1. Ga₂Ni₅Ti (I4/mmm): r2SCAN bulk elastic modulus 194 GPa
2. SnPa₂S₆ (C2/c): r2SCAN+rVV10 bulk elastic modulus 22 GPa
3. Ni₇MgP₂ (I4/mmm): r2SCAN bulk elastic modulus 178 GPa
4. MoV₆Nb (Amm2): r2SCAN bulk elastic modulus 157 GPa
5. FeNiO₃ (R3): r2SCAN+U bulk elastic modulus 188 GPa
6. Nb4Cu3 (P6/mmm): r2SCAN bulk elastic modulus 180 GPa
7. C₆H₆NO₈PrS (P1̄): r2SCAN+rVV10 bulk elastic modulus 42 GPa
8. Y5PdSe4 (C2/m): r2SCAN bulk elastic modulus 74 GPa
9. rock-salt MgSe: r2SCAN bulk elastic modulus 66 GPa [lab value: bulk modulus 62.8 GPa (powder, energy-dispersive X-ray diffraction under pressure)]
10. In₂Au₄Pd (Cmmm): r2SCAN bulk elastic modulus 118 GPa
11. Rh₂Mg₂Ge (P4/mbm): r2SCAN bulk elastic modulus 121 GPa
12. Ta₂HfN (P4/nmm): r2SCAN bulk elastic modulus 225 GPa
13. MnZr₆Ge₂ (P6̄2m): r2SCAN bulk elastic modulus 109 GPa
14. HgNaCsS₂ (Cmme): r2SCAN+rVV10 bulk elastic modulus 20 GPa
15. Sn₂CoFe (P2/m): r2SCAN bulk elastic modulus 107 GPa
16. K3MoO(SH)S3 (Pmn21): r2SCAN+rVV10 bulk elastic modulus 22 GPa